Calculated properties

compound & space group & case & functional & remark & result & experimental value \\
\hline
Fe$_3$RuPtNi & P3m1, trigonal & - & MACE-MPA-0 (machine-learned potential) & not the ground state & lowest optical phonon at the zone centre (negative if imaginary) 58.42 cm⁻¹ & - \\
Pt$_3$In$_3$Sn$_2$ & Pm, monoclinic & on the lattice of Pt3Cd3Sn2 & PBEsol & - & density of states within about 0.2 eV of the Fermi level 0.339 states/eV per atom & - \\
TaNb$_3$O$_8$ & Cmmm, orthorhombic & +1% biaxial strain in the (001) plane & PBEsol & doubtful & energy relative to the unstrained cell 2.715 meV/atom & - \\
TiHfCN & R-3m, rhombohedral & +2% uniaxial strain along [11-20] & r2SCAN & - & density of states within about 0.2 eV of the Fermi level 0.318 states/eV per atom; energy relative to the unstrained cell 5.962 meV/atom; uniaxial stress, positive in tension 8.712 GPa & - \\
TiPt$_7$Si$_5$Ge$_3$ & Pm, monoclinic & - & MS2 & doubtful: it includes the strain energy of another functional's geometry & formation energy -0.52 eV/atom & - \\
MgCd$_2$ZnS$_4$ & Cm, monoclinic & - & optB88-vdW & - & hole mass (harmonic mean over directions) 0.418 m_e & - \\
Ge3Si3N8 & R3 & +1.5% uniaxial strain along [0001] & PBEsol & - & mean transverse strain -0.296 % & - \\
MgHfB$_4$ & Pmmm, orthorhombic & - & PBE & - & density of states within about 0.2 eV of the Fermi level 0.222 states/eV per atom & - \\
SnSi$_4$C$_5$ & I-4m2, tetragonal & +1.12% shear strain between [110] and [001] & MACE-MPA-0+D3(BJ) (machine-learned potential) & - & energy relative to the unstrained cell 0.728 meV/atom; shear stress 1.839 GPa & - \\
Mg$_3$BIn & Pm-3m, cubic & - & MACE-MPA-0 (machine-learned potential) & - & longitudinal speed of sound in a polycrystal 4.946 km/s; transverse speed of sound in a polycrystal 2.442 km/s; elastic Debye temperature 303.7 K & - \\
K$_6$MnO$_4$ & P6$_3$mc, hexagonal & spins ferromagnetic & PBEsol & - & volume 18.3 Å³/atom & - \\
RbAu$_3$PI & P3m1, trigonal & +4.5% shear strain between [11-20] and [0001] & LDA & doubtful: the gap is so narrow that the bands may be crossed or inverted & calculated band gap 0.03 eV & - \\
Hg2Mn3O8 & C2/m & - & PBE & - & net magnetic moment 0.69 μB/atom & - \\
TaMoSe$_4$ & P-6m2, hexagonal & - & rev-vdW-DF2 & - & density of states within about 0.2 eV of the Fermi level 0.431 states/eV per atom & - \\
GaAlB$_2$N$_4$ & R3m, rhombohedral & - & PBEsol & - & bulk modulus 252 GPa & - \\
tetragonal scheelite bismuth orthovanadate & - & +1.5% uniaxial strain along [110] & SevenNet-l3i5 (machine-learned potential) & - & volume 13.2 Å³/atom & unstrained BiVO4 (Pbcn): volume 13.51 Å³/atom (diffraction) \\
TiCr$_2$Ge$_6$ & C222, orthorhombic & -1.5% biaxial strain in the (001) plane & BLYP & doubtful & density of states within about 0.2 eV of the Fermi level 0.442 states/eV per atom; spin polarisation near the Fermi level -0.53 % & - \\
TaMo & R-3m & - & PBE & - & density of states within about 0.2 eV of the Fermi level 0.964 states/eV per atom & - \\
MgZn$_5$O$_6$ & P3m1, trigonal & -1% uniaxial strain along [1-100] & PBEsol & - & calculated smallest direct gap 0.951 eV & - \\
CdZn$_3$S$_4$ & P4mm, tetragonal & - & LDA & - & formation energy -0.27 eV/atom & - \\
LiZnN & F-43m & - & PBEsol & - & lattice constant a 4.859 Å; density 4.997 g/cm³; mean distance to the nearest neighbour 2.104 Å & a = 4.877 Å (fluorite type), density 4.61 g/cm³ (antifluorite type) \\
AgSn3 & Pm-3m & +4.5% shear strain between [001] and [110] & r2SCAN & - & calculated band gap 0.00 eV & - \\
BiInSb2Te6 & - & sheet, +2.4% biaxial strain in its plane & PBE+D3(BJ) & doubtful & ionization energy 5.10 eV & - \\
2H-AuAlO$_2$ & - & - & PBEsol & - & energy relative to the R-3m structure 0.06 meV/atom & - \\